DFT results

Compound  Space group  Case  experiment  Functional  Remark  Highest zone-center phonon [cm-1]
monoclinic ordered YSc0.5In0.5N2  P2/m  -  -  PET-MAD-S 1.6 (machine-learned potential)  without LO-TO splitting  577
tetragonal SrBr2 (strontium bromide)  P4_2/mnm  -  -  PET-OMAD-S (machine-learned potential)  without LO-TO splitting  143
orthorhombic CoAuAg2  Pmm2  -  -  PET-OMat-S (machine-learned potential)  without LO-TO splitting  186
1T-TiSe2  P-3m1  -  -  rev-vdW-DF2  without LO-TO splitting  299
trigonal ordered InP0.5Sb0.5  P3m1  -  -  DFT (PBE)  without LO-TO splitting  278
rhombohedral ordered Cd0.5Hg0.5S0.5Se0.5  R3m  -  -  MACE-MPA-0 (machine-learned potential)  without LO-TO splitting  238
anti-ReO3 cuprous nitride  -  -3.6% [001] uniaxial strain  Cu3N (cubic anti-ReO3, Pm-3m): highest zone-centre phonon 629.1 cm⁻¹ (film, FTIR reflectivity and transmissivity)  PBEsol+U  without LO-TO splitting  815
cubic CsRbYTlCl6  F-43m  -  -  DFT (PBEsol)  without LO-TO splitting  288
Ca2ScBiO6  P4/mmm  -  -  MACE-MPA-0 (machine-learned potential)  without LO-TO splitting  695
rhombohedral GaInO3  R3c  -  -  DFT (PBEsol)  without LO-TO splitting  632
InAlN2  P3m1  +2% uniaxial strain along [0001]  -  PET-OMat-S (machine-learned potential)  without LO-TO splitting  673
MgO (magnesia)  -  (111) plane strained biaxially by +4.5%, remaining dimensions unchanged  unstrained MgO (rocksalt, Fm-3m): highest zone-centre phonon 396 cm⁻¹ (single crystal, 300 K, infrared spectroscopic ellipsometry)  DFT (PBE)  without LO-TO splitting  287